First-principles data

Formula, Symmetry, System, Functional, Remark, Result, measured
MgZn3Te4, Amm2, -, r2SCAN, -, theoretical largest energy gap near the Fermi level 1.785 eV; theoretical E_LUMO − E_HOMO 1.785 eV, "MgZn3Te4 (alloy, F-43m): band gap 2.4 eV (UV-vis-NIR transmittance)"
In2Al3PAs4, I-4m2, "neutral In-on-Al antisite (next to 4 As), 30-atom cell", LDA, -, theoretical largest energy gap near the Fermi level 0.740 eV; theoretical E_LUMO − E_HOMO 0.740 eV, -
Cd3ZnS2Se2, Cmm2, "Sb substituting for Se, 1 in 8", HSE06, doubtful, theoretical largest energy gap near the Fermi level 0.773 eV, -
BaPbHf₂O₆, "Amm2, #38", -, HISS, -, theoretical largest energy gap near the Fermi level 5.756 eV; theoretical E_LUMO − E_HOMO 5.756 eV, -
ferroelectric LiTaO3, R3c, "As substituting for Ta, 1 in 8", PBEsol, -, theoretical largest energy gap near the Fermi level 2.738 eV; theoretical E_LUMO − E_HOMO 2.738 eV, "undoped LiTaO3 (R3c): band gap 4.8 eV (powder, UV-vis diffuse reflectance)"
wurtz-stannite Ag₂CdGeS₄, -, "substitutional tellurium impurity at the sulfur site (site 1 of 3), 1 in 16", r2SCAN+D3(BJ), -, theoretical largest energy gap near the Fermi level 0.839 eV; theoretical E_LUMO − E_HOMO 0.839 eV, undoped Ag2CdGeS4 (orthorhombic): band gap 2.32 eV
monoclinic lanthanum phosphate, -, "substitutional nitrogen impurity at the oxygen site (site 2 of 4), 1 in 16", r2SCAN, -, theoretical largest energy gap near the Fermi level 3.053 eV; theoretical E_LUMO − E_HOMO 1.519 eV, undoped LaPO4 (P21/c): optical gap 8.0 eV (host exciton creation energy near 10 K)
Sc₃In₂GaN₆, "P3̄m1, #164", "neutral vacancy on the scandium sublattice (site 2 of 2), 36-atom cell", HSE06, -, theoretical largest energy gap near the Fermi level 2.225 eV; theoretical E_LUMO − E_HOMO 0.000 eV; maximum site-projected spin moment 0.097 μB, -
Ge3Si3N8, P-6, -, LDA, -, theoretical largest energy gap near the Fermi level 3.252 eV; theoretical E_LUMO − E_HOMO 3.252 eV, -
CuSiO₃ (copper metasilicate), "Pmma, #51", -, HSE06+D3(BJ), not the ground state; doubtful, theoretical largest energy gap near the Fermi level 3.820 eV, "CuSiO3 (dehydrated dioptase, R-3): band gap 3.52 eV (powder, 300 K, UV-VIS reflectance)"
WMoSe₂Te₂, -, "neutral vacancy on the tellurium sublattice in a sheet, 36-atom cell", HISS, -, theoretical largest energy gap near the Fermi level 1.574 eV; theoretical E_LUMO − E_HOMO 1.574 eV, -
KSnH, "P1̄, #2", -, HSE06, -, theoretical largest energy gap near the Fermi level 0.887 eV; theoretical E_LUMO − E_HOMO 0.887 eV, -
double perovskite MgLa₂GeO₆, -, "neutral vacancy on the oxygen sublattice, 30-atom cell", B3LYP, -, theoretical largest energy gap near the Fermi level 3.552 eV; theoretical E_LUMO − E_HOMO 3.552 eV, -
Cu3PSe4, Pmn21, "Ag substituting for Cu (site 1 of 2), 1 in 12", HSE06, -, theoretical largest energy gap near the Fermi level 1.133 eV; theoretical E_LUMO − E_HOMO 1.133 eV, undoped Cu3PSe4 (Pmn21): band gap 1.35 eV (optical band gap)
RbCrCl₃, "C2/c, #15", "substitutional bismuth impurity at the chromium site (site 2 of 2), 1 in 8", DD-PBE0, not the ground state, theoretical largest energy gap near the Fermi level 2.998 eV; theoretical E_LUMO − E_HOMO 2.998 eV; M_tot per cell 29 μB; maximum site-projected spin moment 3.613 μB, -
GeSe₂ (germanium diselenide), "I4̄2d, #122", "neutral vacancy on the germanium sublattice, 30-atom cell", r2SCANh, -, theoretical largest energy gap near the Fermi level 2.591 eV; theoretical E_LUMO − E_HOMO 2.591 eV, "undoped GeSe2 (amorphous): optical gap 2.24 eV (298 K, approximate)"